First-principles data

Q: What does HSE give for lithium strontium aluminum antimonide (LiSrAlSb2) in P3m1, trigonal?
A: The computed smallest direct gap is 0.44 eV, the computed E_g (with SOC) is 0.22 eV and the computed SOC-corrected minimum direct gap is 0.22 eV.

Q: What does r2SCAN+rVV10 give for rubidium scandium selenide (Rb2ScSe3) in Cmcm, orthorhombic?
A: The plasma frequency is 3.01 eV, the v_F,rms is 11.4 ×10⁵ m/s, the bulk resistivity × electron mean free path is 61.9 ×10⁻¹⁶ Ω m², the smallest principal plasma frequency is 0.02 eV, the largest principal plasma frequency is 5.21 eV and the product of resistivity and electron mean free path along the most favourable axis is 20.6 ×10⁻¹⁶ Ω m².

Task: estimate the r2SCAN shifted to the HSE06 gap result for TlSrLaCuO5 in P4mm, tetragonal.
Answer: RI at 589 nm (polarization ⊥ c) 2.57 and refractive index along the c axis at 589 nm 2.72

Q: What does r2SCAN+rVV10 give for potassium struvite (KMgPO4·6H2O)?
A: The effective electron mass in the a direction is 0.52 mₑ, the electron m* (∥ c) is 0.52 mₑ and the electron m* (∥ b) is 0.53 mₑ.

Task: estimate the r²SCAN result for intermetallic ZrZn2Ga in P4/mmm, tetragonal (remark: metallic, and in good metals electrons carry most of the heat).
Answer: electronic contribution to the thermal conductivity at 300 K (Wiedemann–Franz law) 57 W/mK, B/G ratio 1.49, longitudinal sound velocity 5.36 km/s, transverse wave speed c_T 3.19 km/s, average sound velocity 3.53 km/s, T_Debye 414 K and minimum lattice thermal conductivity 1.0 W/mK

Q: What does r2SCAN+rVV10 give for C16H8MnN10O4 in P2_1/c, monoclinic?
A: The mean atomic spin moment of manganese including its induced spin density is 5 μ_B.

Q: What does r2SCAN+U shifted to the HSE06 gap give for TlFe3(CO3)4 in C2, monoclinic?
A: The RI at 589 nm (vibration direction 29° from a) is 1.77, the refractive index at 589 nm at 11° to the c axis is 2.03 and the refractive index for 589 nm light polarised parallel to the b-axis is 2.32.

Q: What does r²SCAN give for intermetallic MgTiZnIn in Pmmm, orthorhombic?
A: The absorptive part ε_2 of the interband dielectric function averaged from 800 to 2500 nm is 28.

Task: estimate the r2SCAN+rVV10 result for Tl3YI6 in C2.
Answer: volume 44 Å^3/atom

Q: What does r²SCAN give for Sc6Mg2O in Fm-3m?
A: The Bader volume averaged over Sc sites is 19.6 Å³, the Bader volume averaged over Mg sites is 15.2 Å³ and the Bader volume averaged over O sites is 12.8 Å³.

Task: estimate the r²SCAN result for calcium silver scandium selenide (CaAgScSe3) in Cmcm, orthorhombic.
Answer: Bader volume averaged over Ag sites 19.3 Å³, Bader volume averaged over Ca sites 14.5 Å³, Bader volume averaged over Sc sites 11.3 Å³ and Bader volume averaged over Se sites 30.9 Å³

As measured, TiTe2 (P-3m1) has a density of 6.24 g/cm³ and a bulk modulus of 28.6 GPa (1T, CdI2-type trigonal, powder, high-pressure synchrotron XRD).
Q: What does r2SCAN+rVV10 give for 1T-titanium ditelluride?
A: The shear modulus μ is 20.4 GPa, the E is 50.1 GPa, the Poisson ratio is 0.23, the calculated density is 6.14 g/cm^3, the bulk modulus B is 27.7 GPa and the universal anisotropy index A^U is 1.4.